With r²SCAN, we obtain for HfTiNb₂C₄ (space group P2/m, No. 10) an incompressibility of 282 GPa. Calculations on the Hf₂TiN(010) surface (space group Immm, No. 71) with r²SCAN yield a surface formation energy of 2.02 J/m2. With r²SCAN, we obtain for MnOs₂ (space group P2/m, No. 10) a volumetric mass density of 17.62 g/cc, an E_compound − E_competing phases of 44 meV/atom, a cohesive energy of 6.52 eV atom⁻¹ and a total DOS at the Fermi energy of 0.62 per eV per atom. With rev-vdW-DF2, we obtain for Rb₂Y₂S₃ (space group R3̄m, No. 166) a magnetic moment of 0.00 μ_B/atom. Calculations on CsPt4Sn4 (space group P4/mmm) (no spin) with r²SCAN yield a theoretical band-gap energy of 0.00 eV. With r²SCAN, we obtain for the (011) surface plane of Cs₈(N₃)₇(OH) (space group Pmm2, No. 25) a surface formation energy of 0.14 J/m2. With r²SCAN, we obtain for the (112) surface plane of Ba₃O(CO₄) (space group I4/mcm, No. 140) (another termination) (remark: may be polar) a surface formation energy of 1.10 J/m2. Calculations on Ti₃Ru₆AlSi₂ (space group Fddd, No. 70) with r²SCAN yield a magnetic moment of 0.00 μ_B/atom. With r²SCAN, we obtain for KGa₉Sn₂O₁₆ (space group R3̄m, No. 166) a volume per atom of 12.4 Å3/atom. With HSE06, we obtain for Ba₂Si₅N₈ (space group Pmn2₁, No. 31) a theoretical minimum vertical gap between the valence and conduction bands of 4.13 eV and a theoretical Eg (with SOC) of 4.13 eV. Experiment gives it an optical gap of 4.43 eV (at an unstated temperature, by diffuse reflection, on a powder) and an optical gap of 4.0 eV (approximate, reflection spectra). Calculations on the Zr₂Ru₅Ga₂(191) surface (space group Cmcm, No. 63) with r²SCAN yield a surface formation energy of 2.04 J/m2. Calculations on β-NaGaO₂ with r²SCAN yield a self-trapping energy of the hole polaron of 0.68 eV and a self-trapped hole level depth of 1.85 eV.